With r2SCAN+U+rVV10, we obtain for KCoScCl<sub>6</sub> (C2, No. 5) a b-axis hole effective mass of 4.3 mₑ, a hole eff. mass (a direction) of 6.3 mₑ and an effective hole mass along the crystallographic c axis of 44 mₑ.

Calculations on Sc<sub>5</sub>CuIn<sub>3</sub> (P6<sub>3</sub>/mcm, No. 193) with r2SCAN yield an intensity reflection coefficient at 450 nm of 35 %, an intensity reflection coefficient at 550 nm of 44 %, an intensity reflection coefficient at 633 nm of 55 % and an intensity reflection coefficient at 650 nm of 57 %.

Calculations on Sc<sub>3</sub>GaTe<sub>2</sub> (C2/m, No. 12) with r2SCAN yield a mean Bader atomic volume of scandium of 12.5 Å³, a mean Bader atomic volume of gallium of 32.7 Å³ and a mean Bader atomic volume of tellurium of 37.8 Å³.

Calculations on Na<sub>3</sub>BaSr<sub>2</sub>Sb<sub>2</sub>As (Amm2, No. 38) with r2SCAN+rVV10 yield an EFG tensor eigenvalue V<sub>zz</sub> for Ba of 8.57 ×10²¹ V/m², a quadrupole asymmetry parameter for barium of 0.21, a magnitude of the Ba quadrupole coupling constant of 48.9 MHz, a maximum barium nuclear quadrupole resonance (NQR) frequency of 24.6 MHz, an EFG tensor eigenvalue V<sub>zz</sub> for Sr of 3.96 ×10²¹ V/m² and a quadrupole asymmetry parameter for strontium of 0.11.

With r2SCAN, we obtain for Sr<sub>2</sub>MgAg<sub>3</sub>Ga<sub>4</sub> (P-4m2, No. 115) a volume-normalised absorption cross-section of a small spherical particle in water over 400–700 nm of 32 μm²/μm³ and a volume-normalised absorption cross-section of a small spherical particle in water over 700–1350 nm of 3.8 μm²/μm³.

With r2SCAN shifted to the HSE06 gap, we obtain for Gd<sub>2</sub>IrO<sub>6</sub> (P2<sub>1</sub>2<sub>1</sub>2<sub>1</sub>, No. 19) a calculated absorption onset relative to the band gap of 0.04 eV, a lowest photon energy with direct absorption coefficient α<sub>dir</sub> ≥ 10 μm⁻¹ of 2.36 eV, a direct-transition absorption coefficient α(589 nm) of 0.00 per μm and an ideal solar cell efficiency for a 0.5 μm thick absorber with direct absorption only of 16.9 %.

With r2SCAN, we obtain for ordered Ba<sub>0.5</sub>Ca<sub>0.5</sub>Pd<sub>5</sub> (Pmmm, No. 47) an absorptive part of the interband relative permittivity at 0.5 eV of 46, an absorptive part of the interband relative permittivity at 0.75 eV of 40, an absorptive part of the interband relative permittivity at 1 eV of 37, an absorptive part of the interband relative permittivity at 1.25 eV of 39, an absorptive part of the interband relative permittivity at 1.5 eV of 28 and an absorptive part of the interband relative permittivity at 2 eV of 17.

With r2SCAN, we obtain for AgIO<sub>4</sub> (I4<sub>1</sub>/a, No. 88) a V/N of 14.2 A^3/atom. When it is measured, the volume is 14.51 Å³/atom (diffraction).

Calculations on HfPdSi (Pnma, No. 62) with r2SCAN yield a 5d orbital population per Hf atom (occupied states) of 3.1, a Hf 5d-band center vs. E<sub>F</sub> (occupied states) of -2.67 eV, a 4d orbital population per Pd atom (occupied states) of 9.2, a Pd 4d-band center vs. E<sub>F</sub> (occupied states) of -4.21 eV, a 3p orbital population per Si atom (occupied states) of 3.1 and a Si 3p-band center vs. E<sub>F</sub> (occupied states) of -3.61 eV.

Calculations on Y<sub>2</sub>Ni<sub>2</sub>In<sub>3</sub> (C2/m, No. 12) with r2SCAN yield a density of states at the Fermi level of 0.80 per eV per atom.

Calculations on Cs<sub>2</sub>CrCl<sub>2</sub>F<sub>4</sub> (I4/mmm, No. 139) with r2SCAN + spin-orbit coupling yield a local orbital moment on Cr for spin quantisation along the c axis of -0.004 μ_B and a Cr orbital magnetic moment (spin quantization axis along a) of -0.035 μ_B.

With r2SCAN, we obtain for CmCr<sub>2</sub>B<sub>6</sub> (Immm, No. 71) a density of states at the Fermi level of 0.33 per eV per atom.

Calculations on MnCoIrAl (F-43m, No. 216) with r2SCAN yield an elastic modulus c<sub>11</sub> of 263 GPa, an elastic modulus c<sub>12</sub> of 148 GPa and an elastic modulus c<sub>44</sub> of 147 GPa.

Calculations on Ba2GaSbO6 (Fm-3m) with r2SCAN yield a 5p orbital population per Ba atom (occupied states) of 5.9, a centre of gravity of the occupied Ba 5p states with respect to the top of the valence band of -9.94 eV, a 4s orbital population per Ga atom (occupied states) of 0.5, a centre of gravity of the occupied Ga 4s states with respect to the top of the valence band of -6.34 eV, a 4p orbital population per Ga atom (occupied states) of 0.8 and a centre of gravity of the occupied Ga 4p states with respect to the top of the valence band of -4.17 eV.

Calculations on KCoZnH6 (P312) with HSE06 yield a calculated smallest direct gap of 4.14 eV and a calculated band gap with SOC of 3.20 eV.

Calculations on SiCl4 (P21/c) with HSE06 yield a calculated smallest direct gap of 7.17 eV and a calculated band gap with SOC of 7.08 eV.